When In_Mg in ordered Mg0.5Zn0.5O in No. 156 (biaxial ε_∥ = -1.5% on (0001), doping level 1/9) is calculated with PBEsol, the substitution energy is 3.64 eV.
We ran PBE on Cu6SbAsSe8 in No. 38 and found that its cell volume per atom is 23.7 A^3/atom.
When Li2GaPTe in No. 123 is calculated with PW91 (remark: doubtful), the DOS within ~0.4 eV of E_F is 0.197 states/eV per atom.
We ran r²SCAN on N_S (next to 1 Mo and 2 Re) in MoReS2Te2 in No. 44 (12.5% N doping) and found that its lattice constant a is 7.014 Å, its unit-cell parameter b is 7.313 Å, its lattice parameter c is 10.29 Å, its ⟨d⟩ from the doped site to its 3 NNs is 1.996 Å and its relative change in volume per atom is -0.794 %.
When the B33 ZrNi(001) surface in No. 63 (8.1 Å slab) is calculated with revPBE, the work function φ is 3.15 eV.
We ran PBEsol+D3(BJ) on neutral V_Ge in hexagonal germania (27-atom supercell) and found that its total spin magnetic moment of the cell is 4 Bohr magnetons and its largest on-site spin moment is 0.997 Bohr magnetons.
When Al7P3SbAs3 in No. 1 is calculated with PBE, the direction-averaged hole mass m_h (harmonic mean) is 0.334 m_e and the mixing energy relative to Al7P3As4 and Al7P3Sb4 in the C2 structure is 6.978 meV/atom.
We ran r²SCAN on the zinc-blende gallium phosphide(110) surface in No. 216 (7.8 Å slab) and found that its EA is 4.08 eV. Experimentally, it has an electron affinity of 3.74 eV ((110) face, photoemission ionisation energy less the band gap).
We ran PBEsol+D3(BJ) on a sheet of Bi2Sb4Se3Te6 in No. 12 (layer count 2) and found that its IP is 4.77 eV.
When a neutral N-on-C antisite in Ti4CN3 in P4/mmm (32-atom cell) is calculated with PBEsol, the DOS within ~0.4 eV of E_F is 0.373 states/eV per atom.
We ran PBE on a neutral O interstitial in alpha-Ti in P63/mmc (36-atom cell) and found that its DOS within ~0.4 eV of E_F is 1.194 states/eV per atom.
When a (100) film of hafnia (around 9 angstroms thick, outermost hafnium swapped out for tin) is calculated with r²SCAN, the calculated lowest direct bandgap is 1.248 eV.
We ran LDA on the antifluorite potassium sulphide(111) surface (8.3 Å slab) and found that its mean nearest-neighbour distance is 3.106 Å, its film thickness measured between the outermost atomic centers is 6.226 Å and its minimum interatomic distance is 3.100 Å.
We ran PBEsol on TaW2N3 in No. 6 and found that its cell volume per atom is 10.2 A^3/atom.
When Nb4V2C3N3 in No. 12 is calculated with PET-OMat-S (machine-learned potential), the ΔH_f is -0.72 eV atom⁻¹.
We ran LDA on a sheet of Ta3CrTe8 (remark: not the ground state) and found that its work function φ is 4.92 eV.